Simulation summary

rev-vdW-DF2 predicts that BaIr2As2 (I4/mmm, #139) has a volume of 21.3 Å³/atom.

GGA-PBEsol gives Al7As3Sb4 (R3m, #160) a bulk modulus of 60 GPa.

optB88-vdW gives HfZrSn (I4mm) a density of states within about 0.2 eV of the Fermi level of 0.609 states/eV per atom and a mean Fermi velocity of 2.925 10⁵ m/s.

r²SCAN predicts that ordered Mg0.4Cd0.6O (I4/mmm, #139) has a density of 6.492 g/cm³, a mean distance to the nearest neighbour of 2.216 Å, a lattice constant a of 3.238 Å, a lattice constant c of 22.73 Å and a mean distance from the Cd site to its 6 nearest neighbours of 2.304 Å.

PET-OMat-S (machine-learned potential) predicts that LiScAuTl (F-43m, #216) has a longitudinal speed of sound in a polycrystal of 3.503 km/s, a transverse speed of sound in a polycrystal of 1.870 km/s and an elastic Debye temperature of 233.6 K.

r²SCAN predicts that NaVCl3 (P63/mmc, #194) (remark: not the ground state) has a largest spin moment on one atom of 2.601 μB.

r2SCAN+rVV10 gives tetragonal manganese mononitride (+1.5% uniaxial strain parallel to [110]) a density of states within about 0.4 eV of the Fermi level of 0.299 states/eV per atom, a largest spin moment on one atom of 3.432 μB, an energy relative to the unstrained cell of 1.508 meV/atom and a uniaxial stress, positive in tension of 3.450 GPa. Measurements on unstrained MnN (theta-MnN, tetragonally distorted NaCl type, I4/mmm) find an ordered moment of 3.3 μB (for Mn, 300 K, neutron powder diffraction).

HSE gives Ga4N2AsSb (Pmm2, #25) a density of states within about 0.4 eV of the Fermi level of 0.136 states/eV per atom and a highest zone-centre vibration of the computed cell of 638.7 cm⁻¹.

r2SCAN+D3(BJ) gives Cd6ZrO8 (Fm-3m) an electron effective mass of 0.22 m_e.

GGA-PBEsol predicts that EuZn2GaSi (I4mm, #107) has an elastic constant C33 of 147.3 GPa, an elastic constant C44 of 64.69 GPa, a largest spin moment on one atom of 6.727 μB, a Poisson's ratio (Hill average) of 0.214, a longitudinal speed of sound in a polycrystal of 4.616 km/s and a transverse speed of sound in a polycrystal of 2.785 km/s.

GLLB-SC predicts that MgPb2I6 (C2/m, #12) (+3% axial strain along [010] at fixed cross-section) has a computed band gap of 4.06 eV.

PET-OMat-S+D3(BJ) (machine-learned potential) gives ordered AlP0.5Sb0.5 (Pmc21, #26) (ε_biax = +1% in the (001) plane, all other strains zero) an energy relative to the unstrained cell of 2.505 meV/atom and a mean in-plane stress, positive in tension of 1.614 GPa.

r2SCAN+D4 predicts that CaBiO2I (I4mm, #107) has a volume of 21.2 Å³/atom.

HSE gives InGa2AlP4 (Amm2, #38) a computed band gap of 1.90 eV.

GGA-PBEsol gives Pd8TeS (P-4) (-2.4% biaxial strain in the (001) plane, other dimensions held) (remark: without LO-TO splitting) a highest zone-center phonon of 324 cm-1.

GGA-PBEsol predicts that CaCdF4 (I41/amd, #141) (in the CaZnF4 lattice) (remark: without LO-TO splitting) has a highest zone-center phonon of 409 cm-1.

HSE gives CaBiS2Cl (C2/m, #12) a computed smallest direct gap of 2.961 eV, a hole mass (harmonic mean over directions) of 1.786 m_e, a shear modulus (Hill average) of 16.08 GPa, a Young's modulus (Hill average) of 40.31 GPa, a Poisson's ratio (Hill average) of 0.253 and a longitudinal speed of sound in a polycrystal of 3.373 km/s.

evGW0@r2SCAN predicts that Al3NAs2 (I-4m2) (+4.5% biaxial strain in the (001) plane, other dimensions held) has a computed band gap of 1.39 eV.

LDA predicts that LiHS (lithium hydrogen sulfide) (Ama2, #40) has a volume of 14.3 Å³/atom. Experiment gives it a volume of 15.90 Å³/atom (diffraction).

GGA-PBEsol gives ordered CdS0.25Te0.75 (I-42m, #121) (remark: doubtful) a mean electronic relative permittivity of 8.611 and a long-wavelength refractive index (mean over directions) of 2.934.

HSE gives ZrTiAg2Cu2In2 (P-4m2, #115) a formation energy of -0.11 eV/atom.

r2SCAN+SOC gives Cr3WSb8 (P422, #89) a computed band gap of 0.00 eV.

HSE predicts that Ba2LaZrO6 (C2/m, #12) (-0.8% uniaxial strain parallel to [010]) has a density of states within about 0.2 eV of the Fermi level of 0.831 states/eV per atom, an energy relative to the unstrained cell of 0.404 meV/atom and a uniaxial stress, positive in tension of -1.062 GPa.

TPSS gives BaPdRhGe2 (I-4m2, #119) a computed band gap of 0.00 eV.

MACE-MPA-0 (machine-learned potential) gives Ti2Zr2GeSi (P4mm, #99) a volume of 18.1 Å³/atom.

LDA gives ReTe2 (rhenium ditelluride) (P63/mmc, #194) (remark: without LO-TO splitting) a highest zone-center phonon of 218 cm-1.

r²SCAN predicts that Si2O3 (silicon sesquioxide) (P21/c, #14) has a formation energy of -2.17 eV/atom.

PET-OMat-S (machine-learned potential) predicts that YTlSnI6 (P312, #149) has a volume of 47.8 Å³/atom.

PET-OMat-S (machine-learned potential) gives Y2CoNiSe6 (R-3, #148) a shear modulus (Hill average) of 25.18 GPa, a Young's modulus (Hill average) of 68.50 GPa, an elastic constant C11 of 148.5 GPa, an elastic constant C12 of 77.28 GPa, an elastic constant C13 of 63.35 GPa and an elastic constant C33 of 80.83 GPa.

optB88-vdW gives MgScZr2N (P4/mmm, #123) a formation energy of -0.87 eV/atom.

GGA-PBEsol gives Mg2ZrO4 (C2/m, #12) a lowest optical phonon at the zone centre (negative if imaginary) of 153.2 cm⁻¹, a mean electronic relative permittivity of 3.514, a mean lattice thermal conductivity at 300 K of 12.65 W/(m K), a mean lattice thermal conductivity at 300 K with a single isotope of each element of 12.80 W/(m K) and a long-wavelength refractive index (mean over directions) of 1.875.

r²SCAN gives CdAl2Se4 (cadmium aluminum selenide) (P-42m, #111) a formation energy of -0.95 eV/atom.